First-principles data

CsGeI6V [C2] by r2SCAN+U+rVV10 → band centre from the valence band top (filled shells, V 3d) -2.05 eV, electrons per atom (filled shells, I 5p) 5.3, band centre from the valence band top (filled shells, I 5p) -2.07 eV
MnRh3Zn2 [Cmmm] by r2SCAN (remark: metallic, and in good metals electrons carry most of the heat) → bulk over shear modulus 2.20, longitudinal sound speed 5.46 km/s, transverse sound speed 2.90 km/s, mean sound speed 3.24 km/s, Debye temperature 406 K, minimum lattice thermal conductivity 1.1 W/(m K)
LaAuBi [P63/mmc] by r2SCAN+rVV10 → shear modulus 32.1 GPa, Young's modulus 82.9 GPa, Poisson ratio 0.29, density 10.7 g/cm³, hydrostatic bulk modulus 64.0 GPa, universal anisotropy index 0.46
CoNi6Sn [P-6m2] by r2SCAN → resistivity times mean free path along worst axis 12.4 ×10⁻¹⁶ Ω m², spin polarisation of current 73 %
CaGa4Zn [Cmcm] by r2SCAN → states at the Fermi level per eV per atom of its element (Ca 3d) 0.27, states at the Fermi level per eV per atom of its element (Zn 3d) 0.013, states at the Fermi level per eV per atom of its element (Ga 4s) 0.090, states at the Fermi level per eV per atom of its element (Ga 4p) 0.26
Se4Ta2Te2W [P3m1] by r2SCAN+rVV10 → sizes of spin moments (with spin-orbit coupling, Ta) 0.31 μB, net spin moment (with spin-orbit coupling) 1.18 μB per formula unit
I6In2NpRb [R3] by r2SCAN+U → sizes of spin moments (with spin-orbit coupling, Np) 3.74 μB, net spin moment (with spin-orbit coupling) 3.89 μB per formula unit
Ba2NPtRh [P4/mmm] by r2SCAN+rVV10 → formation energy -0.65 eV/atom
PbSO3 (lead(II) sulfite) [Pnma] by r2SCAN shifted to the HSE06 gap + SOC → refractive index at long wavelengths 2.07, electronic permittivity 4.28, refractive index at 589 nm 2.13, birefringence at long wavelengths 0.025, birefringence at 589 nm 0.036, Abbe number 24 [observed: PbSO3 (P21/m): refractive index 2.052 (at 589 nm, immersion liquids)]
PtRhSn2Zn3 [P6_3/mmc] by r2SCAN → mean Bader charge (Rh) -0.93 e, mean Bader charge (Pt) -1.29 e, mean Bader charge (Zn) 0.33 e, mean Bader charge (Sn) 0.62 e
MgPd9Zr2 [P4/mmm] by r2SCAN → states at the Fermi level 0.39 per eV per atom
C1b CoMnSb by r2SCAN → interband ε2 (0.5 eV) 17, interband ε2 (0.75 eV) 16, interband ε2 (1 eV) 14, interband ε2 (1.25 eV) 16, interband ε2 (1.5 eV) 13, interband ε2 (2 eV) 17
Cu4NiY5 [P4/mmm] by r2SCAN → resistivity times mean free path along worst axis 18.4 ×10⁻¹⁶ Ω m²
Cl6Cs2LiTi [Immm] by r2SCAN+U+rVV10 → electrons per atom (filled shells, Cs 5p) 6.0, band centre from the valence band top (filled shells, Cs 5p) -7.24 eV, electrons per atom (filled shells, Ti 3d) 2.4, band centre from the valence band top (filled shells, Ti 3d) -2.61 eV, electrons per atom (filled shells, Cl 3p) 5.6, band centre from the valence band top (filled shells, Cl 3p) -2.92 eV
Ru2Ti3Zn [P4/mmm] by r2SCAN → interband ε2 (0.5 eV) 43, interband ε2 (0.75 eV) 30, interband ε2 (1 eV) 31, interband ε2 (1.25 eV) 31, interband ε2 (1.5 eV) 32, interband ε2 (2 eV) 30
Ca3PtAl3Sn2 [P-62m] by r2SCAN → field gradient Vzz (Ca) 0.78 ×10²¹ V/m², field gradient's asymmetry (Ca) 0.88, quadrupole coupling size (Ca) 0.770 MHz, highest NQR line (Ca) 0.151 MHz, field gradient Vzz (Al) -1.91 ×10²¹ V/m², field gradient's asymmetry (Al) 0.32
AlLa3MgSe7 [P6_3] by r2SCAN+rVV10 → bulk modulus 53 GPa
CuMg3PdRhY3 [P-6] by r2SCAN → interband ε2 (0.5 eV) 92, interband ε2 (0.75 eV) 60, interband ε2 (1 eV) 41, interband ε2 (1.25 eV) 25, interband ε2 (1.5 eV) 21, interband ε2 (2 eV) 16
Nb2Se3 [P2_1/m] by r2SCAN → absorption of a small sphere in water (400 to 700 nm) 11 μm²/μm³, absorption of a small sphere in water (700 to 1350 nm) 6.0 μm²/μm³
BaZn3 [R-3m] by r2SCAN → nearest neighbours (Zn–Zn) 2.56 Å, nearest neighbours (Ba–Zn) 3.40 Å
Fe7NiPtTa3 [P3m1] by r2SCAN → magnetic moment 0.00 μB/atom
Ba2H6Ni [Cmce] by r2SCAN → distance to the next valence band 0.00 eV
AlCu2LaPd4 [R-3m] by r2SCAN → interband ε2 (3 eV) 11, interband ε2 (5 eV) 5.5
langasite-type Ba3O14P2TeZn3 by r2SCAN → hole mass (in the ab plane) 11 m_e, hole mass (along c) 2.0 m_e
SrAl12O19 [P63mc] by r2SCAN shifted to the HSE06 gap → refractive index at 589 nm (across c) 1.73, refractive index at 589 nm (along c) 1.72 [observed: SrAl12O19 (P63/mmc): refractive index 1.702 (at 589 nm, in the basal plane), refractive index 1.694 (at 589 nm, along c)]
AlGa3Zn3 [P6_3/m] by r2SCAN → reflectance (450 nm) 95 %, reflectance (550 nm) 95 %, reflectance (633 nm) 95 %, reflectance (650 nm) 95 %
Ca3Y3AgTe8 [R-3m] by r2SCAN+rVV10 → field gradient Vzz (Y) 4.30 ×10²¹ V/m², field gradient's asymmetry (Y) 0.14
AlMn5Zr [Pnma] by r2SCAN → volume 15.0 Å³/atom
Ag4Ba2GeSn3 [P-4m2] by r2SCAN → field gradient Vzz (Ba) 2.54 ×10²¹ V/m², field gradient's asymmetry (Ba) 0.31, quadrupole coupling size (Ba) 14.5 MHz, highest NQR line (Ba) 7.37 MHz, field gradient Vzz (Ge) -10.2 ×10²¹ V/m², field gradient's asymmetry (Ge) 0.00
Eu3O16P4Y [Cm] by r2SCAN → magnetic moment 0.75 μB/atom
CrCmO4Cl [C2/m] by r2SCAN → field gradient Vzz (Cr) 3.24 ×10²¹ V/m², field gradient's asymmetry (Cr) 0.41, quadrupole coupling size (Cr) 11.8 MHz, highest NQR line (Cr) 6.04 MHz, field gradient Vzz (Cl) 4.14 ×10²¹ V/m², field gradient's asymmetry (Cl) 0.37
CaIn2Ge2 [P-3m1] by r2SCAN → formation energy -0.37 eV/atom